First-principles data

InGaS2 (space group P63mc), sheet, 1 layer by HSE06@PBE (remark: doubtful) → VBM depth below vacuum 7.07 eV
AsClS2Sn4 (space group Pm, #6) by rev-vdW-DF2 → mean separation ⟨d⟩ between tin and its 3 closest neighbors 2.717 Å
GeO12Si4Sn (space group C2, #5) by PBE → density 3.214 g cm⁻³, average nearest-neighbor distance ⟨d_NN⟩ 1.666 Å, lattice parameter along the a axis 14.42 Å, lattice constant b 4.979 Å, unit-cell parameter c 9.109 Å, conventional-cell β 128.5 deg
CdHgSTe(11-20) slab (space group R3m, #160), thickness t = 8.7 Å by r2SCAN → surface energy γ 0.16 J/m2
Ag2InSn (space group P4/mmm, #123) by PBE → electronic DOS in a window of about ±0.4 eV centered on the Fermi energy 0.364 states/eV per atom
AsBiNi2(11-20) slab (space group P-6m2, #187), thickness t = 7.6 Å by PBE+rVV10L (remark: doubtful: it includes the strain energy of another functional's geometry) → surface energy γ 0.96 J/m2
4H-GaSe, two-dimensional (2D) nanosheet, 1 ML by rev-vdW-DF2 → E_form -0.52 eV atom⁻¹
Ge2N2O(010) slab (space group Cmc21, #36), thickness t = 11.7 Å by PBEsol (remark: doubtful: it includes the strain energy of another functional's geometry) → surface energy γ 1.58 J/m2
PtSn4 (space group Ccce, #68) by LAK (remark: doubtful) → electronic DOS in a window of about ±0.4 eV centered on the Fermi energy 0.318 states/eV per atom
α-SeSn, two-dimensional (2D) nanosheet, 1 ML by rev-vdW-DF2 → VBM depth below vacuum 4.49 eV; vs expt.: SeSn (orthorhombic (GeS-type, Pnma)): ionisation energy 4.92 eV ((100) face, XPS secondary cut-off)
Al3CuNi (space group P-3m1, #164) by SevenNet-l3i5 (machine-learned potential) → E_form -0.43 eV atom⁻¹
Al8Ti3W (space group Amm2, #38), neutral aluminum vacancy defect (next to 8 Al, 2 Ti and 2 W), 36-atom simulation cell, with respect to the elemental phases by r2SCAN → defect formation enthalpy ΔH_f 1.49 eV
ilmenite-type NaNbO3 (space group R-3), neutral Nb vacancy, 40-atom cell by PBEsol → net spin magnetization integrated over the cell 5 Bohr magnetons, highest spin magnetic moment among all atomic sites 0.810 Bohr magnetons
As2Se3, iodine-on-selenium substitution (site 1 of 3) in a sheet, 16.7% I-doped by LDA (remark: doubtful) → electron work function 4.65 eV
Al3GaN4 (space group Pm-3m, #221) by PBEsol → static dielectric constant 23.2
hexagonal B2Nb, neutral niobium vacancy defect, periodic cell with 24 atoms by SCAN → electronic DOS in a window of about ±0.4 eV centered on the Fermi energy 0.234 states/eV per atom